DFT results

InAl(BO3)2 (R-3) by DFT (r2SCAN) -> mean linear thermal expansion at 300 K in the full quasi-harmonic approximation by r2SCAN 5.5 10⁻⁶/K, share of the positive part of the expansion at 300 K that modes with a negative Grüneisen parameter cancel, by r2SCAN 0.00 %, lowest thermal expansion in any direction at 300 K by r2SCAN 2.9 10⁻⁶/K, highest thermal expansion in any direction at 300 K by r2SCAN 10.4 10⁻⁶/K
MnIr2O5 (C2/m, no. 12) by r²SCAN+U -> density 9.88 g/cm³, energy above competing phases 79 meV/atom, states at Fermi level 0.38 per eV per atom
dimagnesium silicate (Mg2SiO4) (Fddd, no. 70) by DFT (r2SCAN) -> volume 13.7 Å³ per atom [experiment: Mg2SiO4 (Pnma): volume 10.31 Å³/atom (77 K, diffraction)]
NaMn3CrSe5 (Ama2) by DFT (r2SCAN) -> largest altermagnetic splitting 0.40 eV, mean altermagnetic splitting 0.084 eV, lead of the best altermagnetic order over the best other 10.5 meV per magnetic atom
LiZr2S3 (P3_1, no. 144) by a learned potential, harmonic, on a structure that the potential relaxed and DFT didn't -> lowest optical phonon at Γ (negative if imaginary) by a learned potential 69 cm⁻¹, highest phonon at Γ without the LO shift by a learned potential 408 cm⁻¹, lowest phonon among the waves that double the cell (negative if imaginary) by a learned potential 36 cm⁻¹, most imaginary phonon (negative, or 0 if there is none) by a learned potential 0 cm⁻¹, top of the phonon spectrum by a learned potential 411 cm⁻¹, mean phonon frequency by a learned potential 255 cm⁻¹
YZrAsS5 (P-1, no. 2) by r²SCAN+rVV10 -> calculated band gap 1.33 eV
K2MgH4 (I4/mmm, no. 139) by DFT (r2SCAN) -> shear modulus 19 GPa, Young's modulus 45 GPa
Mn2TiO6 (Pmn21) by DFT (r2SCAN) -> largest atomic moment 2.45 μB, magnetisation 0.00 T, lead of parallel spins over the best other order -41 meV per magnetic atom
TaNb3Be4B4 (Pmm2, no. 25) by hybrid DFT (HSE06) -> calculated band gap 0.00 eV
Cu3GeSi2O9 (P-1, no. 2) by r²SCAN+U -> energy of formation -1.92 eV per atom
YPaFe4 (F-43m) by DFT (r2SCAN) -> shear modulus 37 GPa, Young's modulus 100 GPa
scheelite-type RbOsO4 by hybrid DFT (HSE06) -> calculated least direct gap 1.94 eV
Cs3OI (Pm-3m, no. 221) by hybrid DFT (HSE06) -> calculated band gap 1.56 eV
AuTaWTe5 (P-1, no. 2) by r²SCAN+rVV10 -> net moment 0.00 μB per atom
NdTh2Sb3Te (Cc, no. 9), (13-1)-oriented surface by r²SCAN+rVV10 (remark: may be polar) -> surface energy 1.05 J/m²
Mn2Co4SiAs (I41/amd) by DFT (r2SCAN) -> largest atomic moment 3.26 μB, magnetisation 1.42 T, size of the spin polarisation at Fermi level 100 %, lead of parallel spins over the best other order 313 meV per magnetic atom
C40 chromium disilicide by DFT (r2SCAN) -> shear modulus 176.4 GPa, Young's modulus 416 GPa [experiment: shear modulus 153.3 GPa (single crystal), Young's modulus 354.6 GPa (single crystal)]
NiAuSn2Bi4 (P3) by r²SCAN+rVV10 -> net moment 0.00 μB per atom
Sr3MgSi8 (P-3m1, no. 164) by DFT (r2SCAN) -> energy of formation -0.26 eV per atom
ScAl3C3 (Pnma, no. 62) by DFT (r2SCAN) -> volume 11.6 Å³ per atom [experiment: ScAl3C3 (P63/mmc): volume 11.68 Å³/atom (diffraction)]
Ca4TiO5 (C2/m, no. 12) by r²SCAN+U -> density 3.66 g/cm³, energy above competing phases 62 meV/atom
BaClF5 (I4/mcm) by DFT (r2SCAN) -> bulk modulus 41 GPa
Zn2AuInO4 (R3m) by DFT (r2SCAN) -> net moment 0.00 μB per atom
PNO5 (P2_1/m, no. 11) by r²SCAN+rVV10 -> net moment 0.00 μB per atom